Calculated properties

When ordered MoSe₀.₇₅Te₁.₂₅ (space group Pm) (+2% [010] uniaxial strain) is calculated with rVV10, the ΔE vs. the undeformed cell is 2.564 meV per atom and the σ (uniaxial, tension positive) is 1.576 GPa.
When TiGa (space group P4/nmm) (on the lattice of TiAl) is calculated with r²SCAN, the density of states within about 0.2 eV of the Fermi energy is 0.893 states/eV per atom and the average band velocity magnitude at E_F is 2.689 10⁵ m/s.
When ordered ReS₁.₅Se₀.₅ (space group P3m1) is calculated with r²SCAN, the net spin moment is 0.27 μ_B/atom.
When Ga2TeSe (space group P3m1) is calculated with r²SCAN+D3(BJ), the stiffness matrix element C13 is 9.72 GPa, the stiffness matrix element C33 is 23.70 GPa and the stiffness matrix element C44 is 9.55 GPa.
When TlSbO₂ (space group P4mm) (ε_biax = -0.75% in the (001) plane) is calculated with PBE+D3(BJ), the ΔE vs. the undeformed cell is 1.156 meV per atom and the average in-plane normal stress (+ tensile, − compressive) is -1.196 GPa.
When fcc Sc is calculated with SCAN, the cell volume per atom is 24.8 Å³ per atom. In experiments on it, the volume is 23.41 Å³/atom (diffraction).
We ran GGA-PBE on ordered Na₀.₇₅Li₀.₂₅I (space group P-43m) and found that its E_f is -1.32 eV per atom.
When Janus SnSSe (space group P3m1) (at p = 1.5 GPa) is calculated with PBE0@PBE, the theoretical E_gap is 1.93 eV. Measurements on SnSSe (alloy, P-3m1) find a band gap of 1.59 eV (nanostructure, diffuse reflectance).